[rev-vdW-DF2] rhombohedral GeSe (R3m), sheet, 3 layers (remark: doubtful): work function = 5.32 eV; vs experiment: GeSe (Pnma): work function 5.27 eV (photoemission)
[PBEsol] D022 VNi3 (I4/mmm), (100) surface, 5.2 Å film: work function = 4.74 eV
[PBE] HfVS4 (P2/c), sheet, 2 layers: work function = 5.96 eV
[AM05] ordered Hf₀.₅Zr₀.₅O₂ (Cmmm), (100) surface, 3.4 Å film: work function = 5.48 eV
[r2SCAN] B20 AlPt, (001) surface, 4.9 Å film: work function = 4.72 eV
[PBEsol] Ag₃In, (111) thin film, about 10 Å thick, with Sn for the outermost In: work function = 4.46 eV
[PBE+D3(BJ)] HfTe₄V (P2/m), 2D sheet, 1 layer: work function = 4.80 eV
[PBEsol] WC-type CCr, (112̄0) surface, 4.0 Å film (remark: doubtful): work function = 4.41 eV
[PBE] Ta2PdS6, sheet: work function = 5.44 eV
[r2SCAN] Al₄TaTi (Amm2), (010) surface, 5.8 Å film: work function = 4.34 eV
[PBE] TiCl3, Pb substituting for Ti in a sheet, 1 in 8: work function = 5.37 eV
[PBEsol+SOC] AlGeSr (P6̄m2), (112̄0) surface, 12.9 Å film: work function = 3.67 eV
[LDA] PdAs2 (C2/c), (001) surface, 13.3 Å film: work function = 4.91 eV
[PBE] FeCoNi, (010) film, about 9 Å thick (on the ordered crystal's own axes), with Ru for the outermost Fe: work function = 4.92 eV
[PBEsol] CN₂Nb₂Ta (Imm2), (010) surface, 4.4 Å film: work function = 3.20 eV
[optB88-vdW] Ge₂Ni₂Sr (I4/mmm), (101) surface, 11.5 Å film: work function = 4.50 eV
[PBE] TiNbGe2Si2 (C2), (100) surface, 6.4 Å film: work function = 4.22 eV
[PW91] S₂Zr, neutral S monovacancy (V_S) in a sheet, 36-atom cell: work function = 5.14 eV
[PBEsol] Pd2GeSi (Pmn21), (100) surface, 3.5 Å film: work function = 4.88 eV
[r2SCAN] ordered PbS₀.₅Se₀.₅ (R3̄m), (112̄0) surface, 6.4 Å film: work function = 4.33 eV
[PBE] hcp Hf (P63/mmc), (11-20) surface, 8.0 Å film: work function = 3.16 eV; vs experiment: Hf (P63/mmc): work function 3.53 eV (thermionic)
[PBE] B₂Ru (Pmmn), (100) surface, 14.2 Å film: work function = 5.04 eV
[PBEsol] BiIn, (100) thin film, about 12 Å thick, with P for the outermost Bi: work function = 4.27 eV
[PBEsol] Ge₂IrPt (Pmc2₁), (010) surface, 12.5 Å film: work function = 4.93 eV
[PBEsol] AgGeLi₂ (Fm3̄m), (110) surface, 8.7 Å film: work function = 3.44 eV
[PBE] AsBrTa, 2D sheet (remark: doubtful): work function = 3.91 eV
[revPBE] Ge₂IrNi (Pmn2₁), (100) surface, 7.3 Å film: work function = 4.34 eV
[AM05] fluorite-type PtSn₂, (111) surface, 11.2 Å film: work function = 4.10 eV
[PBE] PtNi3 (C2/c), (001) surface, 3.7 Å film: work function = 5.19 eV
[PBE] orthorhombic CoTe2 (Pnnm), (001) surface, 9.8 Å film: work function = 4.68 eV
[r2SCAN] ordered NbAs₁.₅P₀.₅ (Cm), (010) surface, 6.7 Å film (remark: doubtful): work function = 4.61 eV
[LDA] Heusler LiNi₂Sn, (110) surface, 10.6 Å film: work function = 4.37 eV